When NiIr (I4<sub>1</sub>/amd, #141) is calculated with PBE, the calculated E<sub>gap</sub> is 0.00 eV.
We ran r2SCAN on MnCo<sub>6</sub>Sb (P-6m2, #187) and found that its largest atom-resolved magnetic moment is 3.55 μB, its μ_0M_s is 1.58 T, its magnitude of the spin polarization at the Fermi level is 55 % and its energy change from FM to the most stable non-FM ordering is 30 meV per magnetic atom.
We ran PBEsol+DMFT at 600 K on vanadium dioxide (Imma, #74) (double counting: following, kelvin: 600) and found that its magnetic-ion character at the poorer band edge in DMFT, set to 0 if gapless or if a wide band determines the gap is 0.0 %.
We ran r2SCAN on Cs2SnO3 (Cmcm) and found that its volume is 21.4 A^3/atom.
We ran r2SCAN+rVV10 on PdCl2 (Imma) and found that its volume is 22.5 A^3/atom. When PdCl2 (Pnnm) is measured, the volume is 23.33 Å³/atom (diffraction).
We ran r2SCAN on LiCaSb (Pnma, #62) and found that its elastic shear modulus is 30 GPa and its elastic modulus is 70 GPa.
When antiperovskite Ca3BiN (Pm-3m) is calculated with PBE, the heat of formation is -1.02 eV per atom.
When Li<sub>2</sub>MgBi (Fm-3m, #225) is calculated with r2SCAN, the density is 4.93 g/cm3, the energy relative to the most stable decomposition products is 165 meV per atom, the cohesive energy is 2.14 eV per atom and the total density of states (TDOS) at E<sub>F</sub> is 0.32 per eV per atom.
We ran r2SCAN+U on Fe<sub>3</sub>O<sub>4</sub>F (Cc, #9) and found that its calculated E<sub>gap</sub> is 2.25 eV.
We ran PET-OMat on Rb<sub>2</sub>CaVF<sub>6</sub> (Fm-3m, #225) and found that its (∂P/∂T)_V at 300 K (MLIP) is 2.53 MPa/K.
We ran PBE on MgNi3C (Pm-3m) and found that its heat of formation is -0.14 eV per atom.
When DyRu3B2 (P6/mmm) is calculated with PBE (remark: 4f moments left out), the net spin moment is 0.00 μB/atom.
When Cu2MgSnS4 (Pm) (no spin) is calculated with r2SCAN, the density is 4.45 g/cm3, the cohesive energy is 3.74 eV per atom and the total density of states (TDOS) at E<sub>F</sub> is 0.164 per eV per atom.
We ran r2SCAN on TaFeGe (Amm2) and found that its density is 11.85 g/cm3, its energy relative to the most stable decomposition products is 10 meV per atom, its cohesive energy is 5.76 eV per atom and its total density of states (TDOS) at E<sub>F</sub> is 0.50 per eV per atom.
When Mn2FeMoO6 (P1, #1) is calculated with r2SCAN+U, the largest atom-resolved magnetic moment is 4.07 μB, the μ_0M_s is 0.63 T and the energy change from FM to the most stable non-FM ordering is -95.9 meV per magnetic atom. In experiments on Mn2FeMoO6 (R3), the ordered moment is 4 μB (for Mn, 10 K, powder neutron diffraction).
We ran r2SCAN+rVV10 on Ca<sub>2</sub>PCl (R-3m, #166) and found that its density is 2.43 g/cm3, its energy relative to the most stable decomposition products is 17 meV per atom and its cohesive energy is 4.28 eV per atom.